DFT results

LDA run on ZrNiGe2Si2 (F222) finished: formation enthalpy = -0.18 eV per atom
rev-vdW-DF2 run on GeBi2In2Te7 (P-3m1) finished: formation enthalpy = -0.21 eV per atom
PW91 run on ScBN2 (Cm) (remark: doubtful: it includes the strain energy of another functional's geometry) finished: formation enthalpy = -1.05 eV per atom
PBEsol run on WSiGe2 (P-4m2) finished: formation enthalpy = 0.94 eV per atom
LDA run on Hf2Rh (I4/mcm) (remark: doubtful: it includes the strain energy of another functional's geometry) finished: formation enthalpy = -0.56 eV per atom; vs lab value: Hf2Rh (Fd-3m): formation enthalpy = -201 kJ/mol (give or take 0.016)
PBE run on CoEr2HoGe3 (C2/m) finished: formation enthalpy = -0.79 eV per atom
PBEsol run on FeTe (F-43m) (remark: not the ground state) finished: formation enthalpy = 0.43 eV per atom
PET-OMAD-S+D3(BJ) (machine-learned potential) run on Bi2SbTe3 (P3m1) finished: formation enthalpy = -0.15 eV per atom
MACE-MPA-0 (machine-learned potential) run on CdTl2Se2O6 (R-3m) finished: formation enthalpy = -1.08 eV per atom
RPBE run on Ge3C (P63mc) finished: formation enthalpy = 0.57 eV per atom
PBE+D3 run on In3B2AlSb6 (C222) (remark: doubtful: it includes the strain energy of another functional's geometry) finished: formation enthalpy = 0.20 eV per atom
PET-OMAD-S (machine-learned potential) run on Sn2CdAu (P-6m2), P-6m2 atomic arrangement with 25% mixed pairs finished: formation enthalpy = -0.06 eV per atom
TPSS run on gamma-AlTi (remark: doubtful: it includes the strain energy of another functional's geometry) finished: formation enthalpy = -0.42 eV per atom; vs lab value: formation enthalpy = -72.7 kJ/mol, or -0.377 eV per atom
PBE+U run on FeReO5 (P4/n) finished: formation enthalpy = -1.81 eV per atom
PBE run on FeMgSe2 (Cm) finished: formation enthalpy = -0.58 eV per atom
PBE run on In4Ga3Sb6As (R3m) finished: formation enthalpy = -0.15 eV per atom